compound & space group & case & functional & remark & result & experimental value \\
\hline
ZrTa₂Fe₃ & P4/mmm & ferromagnetic (110) sheets with alternating magnetization & PBEsol & - & density 11.90 g cm⁻³; mean distance to the closest neighbouring atom 2.614 Å & - \\
Sr₄Sb₂S & I4/mmm & - & r²SCAN & - & compression modulus 36 GPa & - \\
Ga₄NAs₃ & Cm & - & r²SCAN & - & volume 19.5 Å^3/atom & - \\
LiLuF4 & I41/a & - & HSE06 & doubtful: it includes the strain energy of another functional's geometry & formation energy from the elements -3.89 eV atom⁻¹ & - \\
Au2Cu & Cmcm & - & r²SCAN & - & optical reflectivity at a wavelength of 589 nm 70.06 %; real refractive index (589 nm) 1.168; absorption index k at 589 nm 3.303; real refractive index (193 nm) 1.442; absorption index k at 193 nm 1.478 & - \\
θ-Al₂Cu & I4/mcm & - & r²SCAN & - & volume 14.4 Å^3/atom & volume = 14.96 Å³/atom (diffraction) \\
MgMo₅Se₈ & F4̄3m & - & PET-OMat-S (machine-learned potential) & - & volume 21.8 Å^3/atom & - \\
Sc6Ru4FeCo & P4/mmm & - & optB88-vdW & - & average DOS within approximately ±0.4 eV of the Fermi level 0.838 states/eV per atom; spin polarization near the Fermi level -23.01 %; maximum spin magnetic moment on a single atom 1.415 Bohr magnetons & - \\
ScAgS₂O₈ & C2/m & - & TPSS & - & median of the energy distribution of optical transitions 10.45 eV & - \\
YAuSi & P6₃/mmc & - & PBEsol & without LO-TO splitting & top zone-centre optical mode 329 cm-1 & - \\
TiVNi₂Si₄ & I4/mmm & - & MS0 & - & calculated energy gap 0.00 eV & - \\
ordered Mg₀.₄Cd₀.₂Zn₀.₄Se & I4̄m2 & uniaxial [100] strain of +1.2% & HSE06 & - & lattice constant c 29.32 Å; density 4.455 g cm⁻³; mean distance to the closest neighbouring atom 2.536 Å; min. Mg–1NN distance 2.560 Å; distance from magnesium to the furthest atom in its first coordination sphere 2.571 Å; mean lateral strain ε_lat -0.381 % & - \\
Ba₂OsAs₂ & I4/mmm & - & PBEsol & - & formation energy from the elements -0.22 eV atom⁻¹ & - \\
PtNi3Ge4 & Pm & - & PBEsol & - & average DOS within approximately ±0.2 eV of the Fermi level 0.317 states/eV per atom & - \\
YLu₂Au₃ & P4/mmm & constrained to the YSc₂Au₃ lattice & OFR2 & - & average DOS within approximately ±0.2 eV of the Fermi level 0.486 states/eV per atom & - \\
Al4P3Bi & I-42m & - & PBEsol & - & compression modulus 73 GPa & - \\